Simulation summary

Formula, Space group, System, Functional, Remark, Result, experiment
Li2PdIn, F-43m, -, PBEsol, -, cell length a 6.311 angstrom; volumetric mass density 6.212 g/cm3; ⟨dNN⟩ 2.733 angstrom, -
SbTaP2I2, P-6m2, at 1.5 GPa, PBE+D3(BJ), -, cell length a 3.790 angstrom; lattice constant c 12.31 angstrom; volumetric mass density 6.706 g/cm3; ⟨dNN⟩ 2.766 angstrom; minimum distance from Ta to its nearest neighbors 2.477 angstrom; longest Ta–neighbour distance in the first coordination sphere 2.477 angstrom, -
Pb2Si2CGe3, Cmm2, -, LDA, -, cell length a 7.961 angstrom; lattice constant b 15.74 angstrom; lattice constant c 5.614 angstrom; volumetric mass density 6.614 g/cm3; ⟨dNN⟩ 2.252 angstrom, -
TiV3O6, R3, -, PBEsol, -, cell length a 4.889 angstrom; lattice constant c 14.03 angstrom; volumetric mass density 5.091 g/cm3; ⟨dNN⟩ 1.950 angstrom; minimum distance from Ti to its nearest neighbors 1.940 angstrom; longest Ti–neighbour distance in the first coordination sphere 2.055 angstrom, -
Fe2STe, -, sheet, PBEsol, "doubtful: a missing or small moment may come from starting with too little spin, or none", cell length a 3.655 angstrom; lattice constant b 7.250 angstrom; ⟨dNN⟩ 2.201 angstrom; out-of-plane distance between the outermost atoms 3.239 angstrom, -
hexagonal Na3Bi, P63/mmc, -, PBE, -, cell length a 5.472 angstrom; lattice constant c 9.732 angstrom; volumetric mass density 3.658 g/cm3; ⟨dNN⟩ 3.197 angstrom, "a = 5.448 Å (X-ray diffraction), density = 3.7 g/cm³ (hexagonal, calculated density)"
PtS2, P-3m1, +1% biaxial strain in the (0001) plane, PBE+D3(BJ), -, cell length a 3.615 angstrom; lattice constant c 4.597 angstrom; volumetric mass density 8.275 g/cm3; ⟨dNN⟩ 2.400 angstrom; minimum distance from Pt to its nearest neighbors 2.400 angstrom; longest Pt–neighbour distance in the first coordination sphere 2.400 angstrom, "unstrained PtS2 (CdI2 type, P-3m1): a = 3.544, c = 5.029 Å; unstrained PtS2 (hexagonal, P-3m1): density = 7.66 g/cm³ (powder)"
orthorhombic platinum silicide, Pnma, +2% isotropic strain within the (001) plane, PBE, -, cell length a 5.770 angstrom; lattice constant b 3.708 angstrom; lattice constant c 5.872 angstrom; volumetric mass density 11.80 g/cm3; ⟨dNN⟩ 2.441 angstrom; minimum distance from Si to its nearest neighbors 2.441 angstrom, "PtSi (Pnma): a = 5.61, b = 3.6, c = 5.95 Å (powder, X-ray diffraction, on the paper's own axes); unstrained PtSi (MnP type, Pnma): density = 12.4 g/cm³"